DFT results

Compound  Space group  Case  Theory  Remark  Result  experiment
Al1 Ca1 Ga1 Zn2  Imm2, #44  (100) surface, 10.2 Å slab  r²SCAN  doubtful  electronic density of states near the Fermi level (within about 0.2 eV) 0.366 states/eV per atom  -
Au2 Pd5 Zn2  C2/m, #12  neutral Pd monovacancy (next to 3 Au, 6 Pd and 3 Zn), vs. pure elements, 36 atoms/cell  PET-OMat-S (machine-learned potential)  -  ΔEf 1.17 eV  -
Ge2 Ir1 La1  -  (001) thin film, ca. 9 Å thick  HSE  -  electronic density of states near the Fermi level (within about 0.2 eV) 0.435 states/eV per atom  -
O6 Sc1 Y3  R-3, #148  -  r2SCAN+SOC  -  calculated maximum bandgap in the neighbourhood of the Fermi energy 5.183 eV; calculated HOMO-LUMO energy gap ΔEHL 5.183 eV  -
Cu1 Si1 Y1  P63/mmc, #194  -  DFT-LDA  -  electronic density of states near the Fermi level (within about 0.4 eV) 0.474 states/eV per atom  -
SrAs  Immm  neutral As vacancy, 32-atom cell  PBE0  -  maximum site-projected spin moment 0.028 μ_B  -
Ga2 In1  Fd-3m, #227  substitutional Sn impurity at the Ga site, 1-in-16 replacement  GGA-PBEsol  doubtful  electronic density of states near the Fermi level (within about 0.4 eV) 0.444 states/eV per atom  -
Ag4 Ba1 Pd2  I4/mmm, #139  -  SevenNet-l3i5 (machine-learned potential)  -  isotropic shear modulus μ (Hill approximation) 25.51 GPa; Hill Young's modulus EH 69.79 GPa; elastic stiffness c11 121.5 GPa; elastic stiffness c12 93.28 GPa; elastic stiffness c13 54.10 GPa; elastic stiffness c33 146.8 GPa  -
Ni1 Ru3 Y4  -  (100) thin film, t_film ≈ 7 Å, surface ∥ parent {110}_cubic  r²SCAN  -  electronic density of states near the Fermi level (within about 0.2 eV) 0.966 states/eV per atom  -
strontium orthostannate  Cmce, #64  substitutional Ta impurity at the Sr site, 1-in-8 replacement  GGA-PBEsol  -  calculated maximum bandgap in the neighbourhood of the Fermi energy 1.470 eV; calculated HOMO-LUMO energy gap ΔEHL 0.000 eV  undoped Sr2SnO4 (Cmce): optical gap = 4.6 eV (roughly, at an unstated temperature, by optical absorption)
Ge1 Hf1 O8 Sn2  Cmmm, #65  -  r²SCAN  -  hole effective mass (harmonic mean over directions) 1.700 mₑ  -
Ba1 Ca1 Cd1 Sb2  Cmc21, #36  (100) surface, 7.1 Å slab  HSE  -  surface energy 0.70 J/m2  -